First-principles data

KI (Fm-3m) was studied in HSEsol, where its characteristic Debye temperature Θ equals 133 K. In experiments on it, the Debye temperature is 131 K (single crystal).

Within HSEsol, sillenite-type Bi12GeO20 is found to have a theoretical E_gap of 3.58 eV. Experimentally, it has a band gap of 3.25 eV (optical).

β-potassium chromate(VI) was studied in r²SCAN+D3, where its ε(0) equals 6.7. As measured, it has a static permittivity of 7.3 (293 K).

SrBi2Nb2O9 (Cmc21) was studied in DFT-PBE (remark: the highest of several in any direction), where its ωLO(Γ) equals 843 1/cm.

aragonite-type strontium carbonate was studied in revPBE, where its ΔEf equals -2.16 eV/atom. When it is measured, the formation enthalpy is -1220.1 kJ/mol (298 K).

alpha-manganese arsenide (P63/mmc) was studied in DFT-PBEsol, where its spin contribution to the Mn magnetic moment equals 2.37 Bohr magnetons and its spin contribution to the As magnetic moment equals 0.08 Bohr magnetons. In the lab, it shows an ordered moment of 2.7 μB (NiAs type, powder, for Mn, 293 K, magnetic form factor extrapolated to zero scattering vector, neutron diffraction) and an ordered moment of 0.23 μB (NiAs type, for As, magnitude only, polarized neutron diffraction).

Within revTPSS, W5B21 (P63/m) is found to have an a-axis length of 8.954 Å and a c-axis lattice parameter of 6.311 Å.

aluminum tribromide (P21/c) was studied in DFT-HSE06 (remark: it relaxed far from the starting structure), where its theoretical E_gap equals 5.62 eV.

Within DFT-HSE06, YNi2B2C (I4/mmm) is found to have a stiffness matrix element C33 of 254 GPa, a stiffness matrix element C44 of 68.1 GPa and a stiffness matrix element C66 of 123 GPa. In experiments on YNi2B2C (I4/mmm), the C33 is 261 GPa (300 K, ultrasound), the C44 is 64.4 GPa (300 K, ultrasound) and the C66 is 143 GPa (300 K, time of flight).

KEuPSe4 (P21/m) was studied in vdW-DF-cx, where its magnetic moment equals 0.99 Bohr magnetons per atom.

Within BLYP, trirutile-type magnesium tantalate (remark: of the electrons alone, at long wavelengths) is found to have a refractive index (RI) of 2.25 and a birefringence of 0.107. Experiment gives it a refractive index of 2.07 (in the basal plane, direct focusing in a polarizing microscope).

Within RPBE, CsCl-type TmZn is found to have an isotropic modulus of rigidity of 34.4 GPa, a tensile modulus (isotropic) of 86.7 GPa, a Poisson's ratio of a randomly oriented polycrystal of 0.259, a stiffness matrix element C11 of 90.0 GPa, a stiffness matrix element C12 of 44.9 GPa and a stiffness matrix element C13 of 44.9 GPa. Experiment gives it a shear modulus of 38.1 GPa (single crystal, 300 K, Hill average of measured single-crystal elastic constants), a Young's modulus of 97 GPa (single crystal, 300 K, Hill average of measured single-crystal elastic constants), a Poisson's ratio of 0.27 (single crystal, 300 K, Hill average of measured single-crystal elastic constants), a C11 of 103.03 GPa (300 K) and a C12 of 55.2 GPa (at 300 K).

Within DFT-HSE06, bismuth tantalate (Pnna) is found to have an electronic part of the relative permittivity (εel) of 4.95.

Within LAK, zirconium silicon sulfide (P4/nmm) is found to have a ΔEf of -1.27 eV/atom.

Within B3LYP, phenacite-type dilithium molybdate (remark: of the electrons alone, at long wavelengths) is found to have a refractive index (RI) of 1.63 and a birefringence of 0.00735.

θ-copper dialuminide (I4/mcm) was studied in DFT (LDA), where its mean atomic volume equals 14.0 Å^3/atom. Experimentally, it has a volume of 14.96 Å³/atom (diffraction).

Within AM05, wurtzite ZnO (P63mc) is found to have an isotropic modulus of rigidity of 42.4 GPa, a tensile modulus (isotropic) of 115 GPa, a Poisson's ratio of a randomly oriented polycrystal of 0.363, a stiffness matrix element C11 of 201 GPa, a stiffness matrix element C12 of 118 GPa and a stiffness matrix element C13 of 103 GPa. Experiment gives it a shear modulus of 47 GPa, a Young's modulus of 123.5 GPa (bulk reference value, conventional grain size), a Poisson's ratio of 0.358 (single crystal), a C11 of 206 GPa (wurtzite, 298 K), a C12 of 121.1 GPa (zincite, single crystal, 298 K) and a C13 of 105.1 GPa (zincite, single crystal, 298 K).

Within optB88-vdW, NASICON-type RbTi2(PO4)3 is found to have a ΔEf of -2.74 eV/atom.

monticellite (calcium magnesium orthosilicate) was studied in r²SCAN+rVV10, where its stiffness matrix element C33 equals 237 GPa, its stiffness matrix element C44 equals 65.6 GPa and its stiffness matrix element C66 equals 52.2 GPa.

wurtzite InN (P63mc) was studied in vdW-DF2, where its mean atomic volume equals 17.1 Å^3/atom. In experiments on it, the volume is 15.39 Å³/atom (diffraction).

Within BLYP, scheelite-type BaMoO4 (I41/a) is found to have a highest zone-center phonon frequency with LO-TO splitting of 863 1/cm.

wurtzite-derived zinc silicon nitride was studied in HSEsol, where its ΔEf equals -0.99 eV/atom.

ZrS3 (P21/m) was studied in OFR2, where its ΔEf equals -1.36 eV/atom. When it is measured, the formation enthalpy is -619.8 kJ/mol (powder, assessed value from Chemical Thermodynamics of Zirconium).

Within LAK, Mg10Si3O14(OH)4 (Pnn2) is found to have a bulk elastic modulus of 155 GPa. Measurements on Mg10Si3O14(OH)4 (superhydrous B, Pnnm) find a bulk modulus of 153.83 GPa (Hill average of single-crystal elastic constants).

LaIr2 (Fd-3m) was studied in vdW-DF-cx, where its ΔEf equals -0.72 eV/atom.

Within optB88-vdW, zinc-blende mercuric selenide (F-43m) (remark: without LO-TO splitting) is found to have a maximum zone-center phonon frequency (no LO-TO splitting) of 115 1/cm. Measurements on it find a highest zone-centre phonon of 133 cm⁻¹ (90 K, Raman scattering).

Ti5Ge3 (P63/mcm) was studied in BLYP, where its ΔEf equals -0.55 eV/atom. When Ti5Ge3 (P63/mcm) is measured, the formation enthalpy is -558 kJ/mol (give or take 0.052, by the third law with an estimated entropy, at 298 K, by Knudsen effusion mass spectrometry).

Within AM05, magnesium indium sulfide (Imma) is found to have an isotropic modulus of rigidity of 26.9 GPa, a tensile modulus (isotropic) of 71.5 GPa and a Poisson's ratio of a randomly oriented polycrystal of 0.329.

Within DFT-r2SCAN, CeVO4 (I41/amd) is found to have a stiffness matrix element C33 of 286 GPa, a stiffness matrix element C44 of 38.9 GPa and a stiffness matrix element C66 of 7.8 GPa.

YAg2 (I4/mmm) was studied in B3LYP, where its mean atomic volume equals 22.5 Å^3/atom.

Cs2CuNbSe4 (Fddd) was studied in RPBE, where its mean atomic volume equals 39.3 Å^3/atom. Experimentally, it has a volume of 33.39 Å³/atom (293 K, diffraction).

Within DFT (LDA), lacunar spinel AlV4S8 (F-43m) is found to have a spin contribution to the V magnetic moment of 0.00 Bohr magnetons.